Computed values

PtFe [Pm-3m, No. 221] | DFT (LDA) (remark: not the ground state) | density of states within about 0.2 eV of the Fermi level: 1.528 states/eV per atom | mean Fermi velocity: 2.905 10⁵ m/s | spin polarisation near the Fermi level: -80.83 % | largest spin moment on one atom: 2.850 μB [observed: PtFe (P4/mmm): ordered moment = 2.8 μB (for Fe, by neutron diffraction, on a bulk sample)]
Heusler LiAg2In, under uniaxial strain of +2% in the [111] direction | CHGNet 0.3.0 (machine-learned potential) | energy relative to the unstrained cell: 0.528 meV/atom | uniaxial stress, positive in tension: 0.532 GPa
Li5MoNAs2 [P4/mmm, No. 123] | DFT (LDA) | volume: 12.8 Å³ per atom
PbHf3Se8 [Cmmm, No. 65] | PET-OMat-S (machine-learned potential) | energy of formation: -0.88 eV per atom